compound; symmetry; case; measured; method; remark; result
MoTaW2; P4/mmm, No. 123; -; -; PBE+rVV10L; -; ΔH_f -0.08 eV/atom
Al2NP; P3m1; -; -; DFT (PBE); -; average volume per atom 15.3 Å^3/atom
B2 BeNi; -; -; -; MS2; -; average volume per atom 8.6 Å^3/atom
Ga2BP3; P3m1, No. 156; -; -; PBE+D3; -; electron effective mass m* 0.26 m_e
tetragonal PbTiO3; P4mm; -; formation enthalpy = -1195 kJ/mol, or -2.4765 eV/atom (298 K); r2SCAN meta-GGA; -; ΔH_f -2.59 eV/atom
B32 NaIn; -; +1.2% equibiaxial strain in (001); -; r2SCAN meta-GGA; without LO-TO splitting; highest phonon wavenumber at q = 0 (without LO–TO splitting) 174 cm-1
IrAl3; P6_3/mmc, No. 194; -3% equibiaxial strain in (0001); -; r2SCAN meta-GGA; -; average volume per atom 14.5 Å^3/atom
MgCdSe2; P3m1; on the lattice of MgZnSe2; -; DFT (PBEsol); -; electron effective mass m* 0.14 m_e
TiNbMoC2; R3m, No. 160; -; -; r2SCAN meta-GGA; -; "density of states within about 0.2 eV of the Fermi energy 0.324 states/eV per atom; G_VRH 139.9 GPa; Young's modulus E in the Hill approximation 351.5 GPa; elastic constant C11 469.1 GPa; elastic constant C12 100.5 GPa; elastic constant C13 144.0 GPa"
NaCl-type tin(II) selenide; -; -; "SnSe (Pnma): shear modulus = 9.7 GPa (ultrasonic pulse echo); SnSe (α, Pnma): Young's modulus = 39 GPa, Poisson's ratio = 0.22"; DFT (PBEsol); -; "G_VRH 29.66 GPa; Young's modulus E in the Hill approximation 75.57 GPa; elastic constant C11 146.0 GPa; elastic constant C12 10.63 GPa; elastic constant C44 15.79 GPa; ν_H 0.274"
InGaN2; R3m; -; In0.5Ga0.5N (alloy, wurtzite, P63mc): band gap = 1.75 eV (film, 295 K, optical absorption); HSE06 hybrid DFT; -; computed bandgap 1.30 eV
Al2BAs3; P3m1, No. 156; [1-100], [0001] shear strain component = +1.2%; -; PBEsol+D3(BJ); -; "strain energy E_s 0.335 meV atom⁻¹; shearing stress 0.461 GPa"
Li2ZnGe; F-43m, No. 216; -; -; DFT (PBEsol); -; ΔH_f -0.34 eV/atom
SnZnS2; P-4m2, No. 115; -; -; DFT (PBEsol); -; ΔH_f -0.39 eV/atom
zinc-blende AlP; F-43m; +2% uniaxial strain along [111]; -; RPBE; -; average volume per atom 21.3 Å^3/atom
hexagonal WC; P-6m2; -; -; DFT-LDA; -; "density of states within about 0.2 eV of the Fermi energy 0.150 states/eV per atom; Drude plasma energy ħω_p averaged over directions 3.438 eV; in-plane Drude plasma frequency 3.501 eV; intraband plasma energy for polarisation parallel to the c axis 3.309 eV; ρ_0λ averaged over transport directions 23.62 10⁻¹⁶ Ω m²; in-plane ρλ product 22.24 10⁻¹⁶ Ω m²"
ordered Cd0.5Zn0.5Te; P-4m2, No. 115; -; -; PET-OMAD-S (machine-learned potential); -; "elastic constant C44 24.31 GPa; ν_H 0.315; polycrystalline longitudinal sound velocity 3.393 km s⁻¹; speed of sound (shear waves, polycrystal) 1.765 km s⁻¹; Debye temperature (elastic) 187.1 K"
HfZrTiN3; I4mm, No. 107; -; -; PBEsol+SOC; -; computed bandgap 0.00 eV
half-Heusler ScNiSb; F-43m, No. 216; -0.5% equibiaxial strain in (111); -; DFT (PBEsol); doubtful: the gap is so narrow that the bands may be inverted; directionally averaged hole effective mass (harmonic mean) 0.360 m_e
B2 YZn; Pm-3m, No. 221; -; -; DFT (PBEsol); without LO-TO splitting; highest phonon wavenumber at q = 0 (without LO–TO splitting) 148 cm-1
ordered Sn0.5Ge0.5O2; I4_1md, No. 109; -; -; PBEsol+D3(BJ); -; mixing energy relative to SnO2 and GeO2 in the P42/mnm structure 44.36 meV atom⁻¹
InAl2P3; I-4m2, No. 119; -; -; HSE06@PBE; -; computed smallest valence-to-conduction band gap at the same k-point 2.527 eV
HfNbN; P4/nmm, No. 129; -; -; PET-OMat-S (machine-learned potential); -; "elastic constant C44 95.54 GPa; ν_H 0.295; polycrystalline longitudinal sound velocity 5.558 km s⁻¹; speed of sound (shear waves, polycrystal) 2.999 km s⁻¹; Debye temperature (elastic) 411.1 K"
NbRu2Ir; P4/mmm; -; -; r2SCAN meta-GGA; -; average volume per atom 14.6 Å^3/atom